First-principles data

At the r²SCAN+rVV10 level, the (11-20) surface of Cd4ZnS5 in R3m shows an ionization energy of 6.28 eV.

According to DFT (r2SCAN), hexagonal TcIr3 in P63/mmc has a crystallographic density Dx of 19.82 g/cm³, a signed distance to the hull of all other phases (positive above) of 23 meV/atom, a cohesive energy Ec of 7.06 eV per atom and a D(EF) of 0.90 per eV per atom.

According to hybrid DFT (HSE06), monoclinic La2ZnPdO6 in P21/c has a calculated Eg^dir of 2.95 eV.

At the DFT (r2SCAN) level, K2Al2As2O7 in P-3m1 shows a calculated bandgap energy of 4.81 eV.

At the DFT (r2SCAN) level, orthorhombic Ti5VIr6 in Immm shows a magnetization M of 0.00 μ_B/atom.

At the DFT (r2SCAN) level, hexagonal Mn10Ge3Si3 in P-62m shows a bulk modulus B0 of 130 GPa.

At the r²SCAN+rVV10 level, orthorhombic antimony pentaselenide (Sb2Se5) in Fdd2 shows a volume per atom of 29.4 Å3/atom.

According to r²SCAN+rVV10, the (100) face of triclinic copper(II) hexafluoroantimonate (CuSb2F12) in P-1 has a surface energy γ of 0.26 J/m2.

According to DFT (r2SCAN), orthorhombic Rb3AuPb4 in Pmmn has a formation enthalpy of -0.37 eV per atom.

At the DFT (r2SCAN) level, monoclinic Ti2NbC in C2/m shows a G-modulus of 55 GPa and a Young's modulus of 148 GPa.

At the r²SCAN+DMFT at 600 K, paramagnetic level, Li2RuO3 in C2/m shows a largest equal-time local moment ⟨m_z²⟩^(1/2) from dynamical mean-field theory (DMFT) of 1.59 Bohr magnetons, a max. long-lived local moment mz (DMFT, PM phase) of 0.62 Bohr magnetons and a paramagnetic DFT+DMFT gap of 0.0 eV. In experiments on Li2RuO3 (monoclinic dimerized honeycomb (valence bond crystal), P21/m), the band gap is 0.11 eV (single crystal, 300 K, infrared reflectance with Tauc-Lorentz fit).

According to r²SCAN+rVV10, orthorhombic Sc2Si in Pnma has a maximum local magnetic moment of 0.49 Bohr magnetons, a μ_0M_s of 0.35 T, an absolute value of the spin polarization at EF of 15 % and a lowest energy among non-FM spin configurations, referenced to FM of 26 meV per magnetic atom.